[r²SCAN] intermetallic SrCdBi2 (space group I4/mmm): formation energy = -0.58 eV per atom
[DD-r²SCANH with spin-orbit coupling] aluminum rhodium oxide (AlRhO3) (space group P6_3/mmc): computed band gap = 4.18 eV
[anisotropic Eliashberg theory in r²SCAN] LiAl7 (space group Fm-3m): superconducting temperature by anisotropic Eliashberg theory in r2SCAN = 0.7 K
[r²SCAN] rubidium lithium aluminum fluoride (Rb2LiAlF6) (space group R-3m): volume = 13.7 Å³ per atom
[r²SCAN+U] lanthanum copper iron oxide (La2CuFeO6) (space group R-3): formation energy = -2.60 eV per atom
[r²SCAN] B2 YIr (space group Pm-3m): computed band gap = 0.00 eV
[DD-r²SCANH with spin-orbit coupling] CuBS2 (space group I-42d): computed band gap = 2.79 eV [experiment: band gap 3.61 eV (powder, UV-Vis diffuse reflectance)]
[r²SCAN+rVV10] strontium mercury cadmium telluride (Sr3Hg6Cd5Te2) (space group R-3m): root-mean-square Fermi velocity = 7.58 10⁵ m/s, lowest plasma frequency of any direction = 0.64 eV, resistivity times mean free path = 25.9 10⁻¹⁶ Ω m², resistivity times mean free path, along the best axis = 17.6 10⁻¹⁶ Ω m², resistivity times mean free path, along the worst axis = 459.8 10⁻¹⁶ Ω m², difference between the highest and the lowest plasma frequency = 4.22 eV
[r²SCAN] scandium gallium oxide (ScGaO3) (space group C2/m), temperature: 300: lattice thermal conductivity in its best direction at 300 K by the Boltzmann equation in r2SCAN = 32.29 W/(m K), lattice thermal conductivity in its worst direction at 300 K by the Boltzmann equation in r2SCAN = 15.67 W/(m K), ratio of the best direction's lattice thermal conductivity to the worst's at 300 K by the Boltzmann equation in r2SCAN = 2.06, mean lattice thermal conductivity with one isotope of each element at 300 K by the Boltzmann equation in r2SCAN = 22.18 W/(m K), mean width of the phonons, as a share of their frequency, at 300 K by the Boltzmann equation in r2SCAN = 1.0 %, free path beyond which half of the heat is carried at 300 K by the Boltzmann equation in r2SCAN = 66.3 nm
[r²SCAN+rVV10] Na2HgTiO4 (space group Amm2): net magnetic moment = 0.00 μB per atom
[r²SCAN] CsCaBr3 (space group Pnma): electronic permittivity by r2SCAN = 2.92
[HSE06] potassium molybdenum oxide (K2Mo4O13) (space group P6): computed band gap = 3.54 eV
[r²SCAN] Nb2O3BrCl3 (space group Pna2_1): density = 3.11 g/cm³, energy above competing phases = 11 meV/atom, cohesive energy = 5.06 eV/atom
[DD-r²SCANH with spin-orbit coupling] tetragonal zircon BVO (space group I4_1/amd): excess of the least direct gap over the band gap by DD-r2SCANH = 0.00 eV
[HSE06] cadmium indium chloride (CdInCl3) (space group Pnma): computed least direct gap = 3.08 eV
[r²SCAN+rVV10] TiNbB2F2 (space group P3m1): volume = 10.6 Å³ per atom
[r²SCAN] lutetium aluminum fluoride (Lu3Al2F15) (space group P2/c): static dielectric constant = 5.5
[r²SCAN] ZrHCl2 (space group Cmcm): least plasma energy over polarisations = 0.29 eV, share of sunlight that a flat surface absorbs = 71 %, plasmonic quality −ε1/ε2 at 633 nm = 0.00, reflectance at 633 nm = 34 %, transmittance of daylight through a film 10 nm thick = 98 %
[GGA-PBEsol] calcium rhodium hydride (CaRhH3) (space group Pm-3m): resistivity at 300 K of a square wire 8 nm wide = 4.8 μΩ cm
[HSE06] cerium thorium oxide (CeTh2O6) (space group I4/mmm): computed band gap = 3.39 eV
[r²SCAN with spin-orbit coupling] K2PtHg (space group Fm-3m): band gap by r2SCAN with spin-orbit coupling = 0.00 eV
[r²SCAN] bismuth protactinium oxide (BiPaO4) (space group P4/mmm) (remark: without LO-TO splitting): highest zone-center phonon frequency = 584 cm⁻¹
[the Bethe-Salpeter equation (on r²SCAN's bands, from G0W0's gap)] Sn2(BO3)Cl (space group P321), gap: G0W0: computed photon energy of the first bright exciton (counted from G0W0's gap) = 4.24 eV
[LDA] intermetallic Lu2Cd3Sn3 (space group R-3m): volume = 21.8 Å³ per atom
[r²SCAN+rVV10] Sn2I3Br (space group R-3m): formation energy = -0.58 eV per atom
[HSE06] Ba4BiNTe (space group I4mm): computed band gap = 1.03 eV
[r²SCAN+rVV10] calcium yttrium telluride (CaY2Te3) (space group Immm): spin polarisation of the current, negative for the minority spin = 0.0 %
[the Wannier-Mott model (on r²SCAN's masses and permittivity)] CaCd3O4 (space group Pm-3m): radius of the exciton by the Wannier-Mott model = 19.3 Å, binding energy of the exciton by the Wannier-Mott model = 0.072 eV
[r²SCAN+rVV10] Pb3Te2Br2 (space group C2/m): density = 6.82 g/cm³, energy above competing phases = 49 meV/atom, cohesive energy = 3.13 eV/atom
[r²SCAN] intermetallic ThCoGa (space group P-62m): density = 10.77 g/cm³, energy above competing phases = 25 meV/atom, cohesive energy = 4.95 eV/atom, states at Fermi level = 0.66 per eV per atom
[HSE06] YAG (yttrium aluminum garnet) (space group Ia-3d): computed least direct gap = 6.25 eV [experiment: optical gap 6.9 eV (295 K, host exciton peak)]
[r²SCAN] silver(I,III) oxide (space group P4/mbm) (remark: the magnetic order is undecided): largest atomic moment = 0.20 μB, magnetisation = 0.09 T, size of the spin polarisation at Fermi level = 25 %, lead of parallel spins over the best other order = 0.0 meV per magnetic atom